r²SCAN gives wurtzite magnesia a highest Γ-point phonon frequency of the simulation cell of 584.7 cm^-1.
PBEsol+D3(BJ) gives B5N4P [I-4] (remark: doubtful: it includes the strain energy of another functional's geometry) a formation energy of -0.87 eV per atom.
PET-MAD-S 1.6 (machine-learned potential) gives CF2N2Sr2 [P-3m1, #164] a Hill-averaged shear modulus G_H of 14.61 GPa, an isotropic Young's modulus in the Voigt–Reuss–Hill (VRH) scheme of 40.95 GPa, a C11 of 102.5 GPa, a C12 of 43.18 GPa, a C13 of 52.05 GPa and a C33 of 127.1 GPa.
PBEsol predicts that CoCs2FS2 [P-3m1, #164] (uniaxial ε_[0001] = +2.25%, ε_⊥ = 0) (remark: doubtful) has a relative permittivity ε_r (electronic contribution, averaged over directions) of 9.331 and a n_avg (long-wavelength limit, mean over directions) of 3.055.
TM predicts that CuS3Y2 [P-3m1, #164] has a formation energy of -1.58 eV per atom.
PBEsol gives Hf2NSn [P6_3/mmc, #194] (lattice fixed to that of Ti2SnN) a basal-plane ρ_e-ph at 300 K of 8.158 uOhm cm, a phonon-limited resistivity along the c axis at 300 K of 23.90 uOhm cm, an electron-phonon coupling constant λ of 0.357 and a conduction-electron mean free path at 300 K of 10.69 nm.
r²SCAN+D3(BJ)-ATM+SOC gives baddeleyite-type NOTa (biaxial ε_∥ = +0.8%, (010) plane) a total energy per atom referenced to zero strain of 2.219 meV/atom and a mean biaxial stress (tension positive) of 4.158 GPa.
PBEsol predicts that BrCl5GaGeK [P1, #1] has a softest optical mode frequency at q = 0 (negative if unstable) of 31.65 cm^-1, a relative permittivity ε_r (electronic contribution, averaged over directions) of 3.399 and a n_avg (long-wavelength limit, mean over directions) of 1.844.
r²SCAN+D3(BJ)-ATM gives F8KRb3 [Immm, #71] a formation energy of -1.85 eV per atom.
HLE17 predicts that As3In4N [Amm2, #38] (lattice fixed to that of In4NP3) has a D(E) averaged from about 0.2 eV below to about 0.2 eV above E_F of 0.114 states/eV per atom.
LAK gives AlC2Mo2Nb [P6_3/mmc, #194] a D(E) averaged from about 0.4 eV below to about 0.4 eV above E_F of 0.508 states/eV per atom.
rVV10 gives S2Se4V2Zr [C2/m, #12] an atomic volume of 21.6 Å³/atom.
LDA predicts that GeSc2 [P-3m1, #164] has a D(E) averaged from about 0.2 eV below to about 0.2 eV above E_F of 1.411 states/eV per atom, an average electron speed at the Fermi level of 1.930 10⁵ m/s, a C11 of 53.47 GPa, a C12 of 26.67 GPa, a C13 of 41.06 GPa and a C33 of 53.54 GPa.
PBEsol predicts that InN4Sc3 [I4/mmm, #139] (1.5 GPa) has an atomic volume of 11.5 Å³/atom.
r²SCAN gives InGa2AlP4 [R3m] an atomic volume of 21.6 Å³/atom.
mBEEF gives YTlGeBr6 [P312] an atomic volume of 37.0 Å³/atom.
optPBE-vdW predicts that CIn2Sc2 [R-3m, #166] has a D(E) averaged from about 0.2 eV below to about 0.2 eV above E_F of 0.583 states/eV per atom.
rVV10 predicts that HfVSe2Te2 [P-6m2] has a formation energy of -0.52 eV per atom.
r²SCAN predicts that RhScZn4 [F-43m, #216] (uniaxial ε_[001] = +2.4%, ε_⊥ = 0) has a softest optical mode frequency at q = 0 (negative if unstable) of 91.44 cm^-1.
r²SCAN gives Li3Lu2Pt3ScSn3 [Imm2, #44] (remark: doubtful) a reciprocal of the direction-averaged inverse hole effective mass of 0.254 m₀.
LDA predicts that Pb3Bi2S6 [R-3m] has a reciprocal of the direction-averaged inverse hole effective mass of 0.305 m₀, a Hill-averaged shear modulus G_H of 32.29 GPa, an isotropic Young's modulus in the Voigt–Reuss–Hill (VRH) scheme of 80.59 GPa, a C11 of 108.0 GPa and a C12 of 31.09 GPa.
HSE06 gives Ag2Se2Sr [R-3m, #166] a formation energy of -0.94 eV per atom.
r²SCAN predicts that GeIn2S [R-3m, #166] (remark: without LO-TO splitting) has a highest Γ-point phonon frequency of 173 cm^-1.
r²SCAN gives CoB [Pnma] (-3% biaxial strain in the (010) plane) an atomic volume of 7.3 Å³/atom. Measurements on unstrained CoB (Pnma) find a volume of 7.86 Å³/atom (diffraction).